{"formula": "BaCaHf2O6", "sg": "P4/mmm", "xc": "SevenNet-0 (machine-learned potential)", "volume [Å³ per atom]": 14.3}
{"formula": "MgO", "sg": "P4/mmm", "xc": "DFT (LDA)", "remark": "doubtful: it relaxed to a cell whose proportions differ from the given one's by over 8%", "volume [Å³ per atom]": 14.5, "experiment": "MgO (Fm-3m): volume 9.34 Å³/atom (diffraction)"}
{"formula": "cubic perovskite NaTaO3", "case": "at 4 GPa", "xc": "MACE-MPA-0 (machine-learned potential)", "volume [Å³ per atom]": 12.4, "experiment": "NaTaO3 (Pm-3m) at ambient pressure: volume 12.15 Å³/atom (diffraction)"}
{"formula": "Cd3BeSe3Te", "sg": "P3m1", "xc": "PBEsol+D3(BJ)", "volume [Å³ per atom]": 25.6}